* orthorhombic TiV2Ga3 (space group Cmmm, orthorhombic), ε_[010] = +1.2%, uniaxial: r2SCAN meta-GGA wavenumber of the lowest-lying optical phonon at the Brillouin zone centre (negative if imaginary) 173.6 cm^-1
* monoclinic InGa2PAs2 (space group Cm, monoclinic): PET-OMat-S (machine-learned potential) wavenumber of the lowest-lying optical phonon at the Brillouin zone centre (negative if imaginary) 59.72 cm^-1, κl,avg (300 K) 16.74 W/m·K, isotropic average of the lattice thermal conductivity tensor at 300 K in the absence of isotopic disorder 16.86 W/m·K
* rhombohedral MgSc2Te4 (space group R-3m, rhombohedral): rVV10 wavenumber of the lowest-lying optical phonon at the Brillouin zone centre (negative if imaginary) 35.52 cm^-1
* CuRh2Al4 (space group Cmmm): PET-OMat-S (machine-learned potential) wavenumber of the lowest-lying optical phonon at the Brillouin zone centre (negative if imaginary) 105.8 cm^-1
* tetragonal HfS (space group I4_1md, tetragonal), ε_biax = -2% in the (001) plane: BEEF-vdW wavenumber of the lowest-lying optical phonon at the Brillouin zone centre (negative if imaginary) 124.4 cm^-1
* cubic YScAl4 (space group F-43m, cubic): DFT (PBEsol) wavenumber of the lowest-lying optical phonon at the Brillouin zone centre (negative if imaginary) 175.9 cm^-1, λep 0.312, 300 K electron mean free path 6.965 nm
* orthorhombic Na2MgBrClI2 (space group Immm, orthorhombic): r2SCAN meta-GGA wavenumber of the lowest-lying optical phonon at the Brillouin zone centre (negative if imaginary) -53.75 cm^-1, average ε∞ 3.113, long-wavelength index of refraction (isotropic average) 1.764
* antiperovskite Sr3SnO: r2SCAN meta-GGA wavenumber of the lowest-lying optical phonon at the Brillouin zone centre (negative if imaginary) 82.25 cm^-1
* hexagonal TiSSe (space group P6_3mc, hexagonal), cell parameters taken from SnSSe: r²SCAN+D3(BJ) wavenumber of the lowest-lying optical phonon at the Brillouin zone centre (negative if imaginary) 15.98 cm^-1
* rhombohedral CoNiGe4 (space group R-3m, rhombohedral): HSE06 hybrid DFT wavenumber of the lowest-lying optical phonon at the Brillouin zone centre (negative if imaginary) 78.57 cm^-1
* Nb2Sn (space group Cmmm): optB88-vdW wavenumber of the lowest-lying optical phonon at the Brillouin zone centre (negative if imaginary) 63.84 cm^-1
* orthorhombic FeAl (space group Imma, orthorhombic), ε_biax = +2% in the (001) plane: HSE06 hybrid DFT (remark: doubtful: it relaxed to a cell whose proportions differ from the given one's by over 8%) wavenumber of the lowest-lying optical phonon at the Brillouin zone centre (negative if imaginary) 138.7 cm^-1
* hexagonal AlB2 (space group P6/mmm, hexagonal): DFT (PBEsol) wavenumber of the lowest-lying optical phonon at the Brillouin zone centre (negative if imaginary) 300.9 cm^-1
* monoclinic RbKLiAs (space group P2_1/m, monoclinic): DFT (PBEsol) wavenumber of the lowest-lying optical phonon at the Brillouin zone centre (negative if imaginary) 53.34 cm^-1
* tetragonal Sc3Ni2Zn (space group P4/mmm, tetragonal): MACE-MPA-0 (machine-learned potential) wavenumber of the lowest-lying optical phonon at the Brillouin zone centre (negative if imaginary) 82.55 cm^-1
* trigonal Hg4SiGe3Te4 (space group P3m1, trigonal), -2.25% biaxial strain parallel to (0001), zero out-of-plane strain: DFT (PBEsol) wavenumber of the lowest-lying optical phonon at the Brillouin zone centre (negative if imaginary) 45.04 cm^-1
* orthorhombic WMoRhPt (space group Pmmm, orthorhombic): r2SCAN meta-GGA wavenumber of the lowest-lying optical phonon at the Brillouin zone centre (negative if imaginary) 104.6 cm^-1, λep 0.570, 300 K electron mean free path 7.050 nm
* RbNa2CuO2 (space group I4/mmm): DFT (PBEsol) wavenumber of the lowest-lying optical phonon at the Brillouin zone centre (negative if imaginary) 48.88 cm^-1, average ε∞ 3.595, long-wavelength index of refraction (isotropic average) 1.896, signed birefringence (nε − nω) 0.053
* wurtzite CdSe (space group P63mc), -0.5% biaxial strain in the (10-10) plane: DFT (PBEsol) wavenumber of the lowest-lying optical phonon at the Brillouin zone centre (negative if imaginary) 28.38 cm^-1, κl,avg (300 K) 7.059 W/m·K, κph(300 K) perpendicular to the c axis 6.818 W/m·K, κL along the c axis at 300 K 7.540 W/m·K, isotropic average of the lattice thermal conductivity tensor at 300 K in the absence of isotopic disorder 7.244 W/m·K [experimental value: CdSe (hexagonal, P63mc): thermal conductivity 6.9 W/(m K) (single crystal, along c, undoped); unstrained CdSe (P63mc): thermal conductivity 9 W/(m K) (295 K); unstrained CdSe (hexagonal, point group 6mm, P63mc): thermal conductivity 6.2 W/(m K) (single crystal, in the basal plane, 293 K)]
* orthorhombic NbCoMo4 (space group Cmm2, orthorhombic), ε_biax = +0.8% in the (001) plane: PET-MAD-S 1.6 (machine-learned potential) wavenumber of the lowest-lying optical phonon at the Brillouin zone centre (negative if imaginary) 49.62 cm^-1
* rhombohedral PdSnF6 (space group R-3, rhombohedral), ε_biax = +1.5% in the (0001) plane: DFT (PBEsol) wavenumber of the lowest-lying optical phonon at the Brillouin zone centre (negative if imaginary) 46.28 cm^-1
* monoclinic Mg3VO4 (space group P2/c, monoclinic), ε_biax = -1.2% in the (100) plane: HSE06 hybrid DFT wavenumber of the lowest-lying optical phonon at the Brillouin zone centre (negative if imaginary) 222.6 cm^-1
* ScAu2Sb (space group P4/mmm): DFT (PBEsol) wavenumber of the lowest-lying optical phonon at the Brillouin zone centre (negative if imaginary) 26.50 cm^-1
* MgCuAl (space group Imma), at 15 GPa: r2SCAN meta-GGA wavenumber of the lowest-lying optical phonon at the Brillouin zone centre (negative if imaginary) 125.4 cm^-1
* rhombohedral YTi2 (space group R-3m, rhombohedral): MACE-MPA-0 (machine-learned potential) wavenumber of the lowest-lying optical phonon at the Brillouin zone centre (negative if imaginary) 75.46 cm^-1
* Ge3Si4 (space group R-3m): DFT (PBEsol) wavenumber of the lowest-lying optical phonon at the Brillouin zone centre (negative if imaginary) 46.26 cm^-1, κl,avg (300 K) 62.96 W/m·K, κph(300 K) perpendicular to the c axis 69.90 W/m·K, κL along the c axis at 300 K 49.09 W/m·K, isotropic average of the lattice thermal conductivity tensor at 300 K in the absence of isotopic disorder 72.17 W/m·K
* rhombohedral Al5P2AsSb2 (space group R3m, rhombohedral): r2SCAN meta-GGA wavenumber of the lowest-lying optical phonon at the Brillouin zone centre (negative if imaginary) 44.92 cm^-1
* rhombohedral Pb2Zn2S3Se (space group R3m, rhombohedral): DFT (PBEsol) wavenumber of the lowest-lying optical phonon at the Brillouin zone centre (negative if imaginary) -26.86 cm^-1
* monoclinic CuHg2InTe4 (space group Cm, monoclinic), ε_biax = +1.2% in the (010) plane: DFT (PBEsol) wavenumber of the lowest-lying optical phonon at the Brillouin zone centre (negative if imaginary) 21.28 cm^-1
* rhombohedral Ga5P2As2Sb (space group R3m, rhombohedral), ε_biax = -0.5% in the (10-10) plane: r2SCAN meta-GGA wavenumber of the lowest-lying optical phonon at the Brillouin zone centre (negative if imaginary) 40.34 cm^-1
* tetragonal Au4Ag2ZnCd (space group I4/mmm, tetragonal), ε_[110] = +1%, uniaxial: DFT (PBEsol) wavenumber of the lowest-lying optical phonon at the Brillouin zone centre (negative if imaginary) 56.24 cm^-1
* hexagonal WMoS4 (space group P-6m2, hexagonal): PET-OMAD-S+D3(BJ) (machine-learned potential) wavenumber of the lowest-lying optical phonon at the Brillouin zone centre (negative if imaginary) 36.82 cm^-1